SrCu2SiS4 (P3121): calculated and measured properties

### Band gap
| source | value | notes |
|---|---|---|
| DD-r²SCANH with spin-orbit coupling | 3.51 eV | calculated |
| HSE | 3.30 eV | calculated |
| r²SCAN | 2.39 eV | calculated |
| expt. | 3.04 eV | powder, 295 K, diffuse reflectance |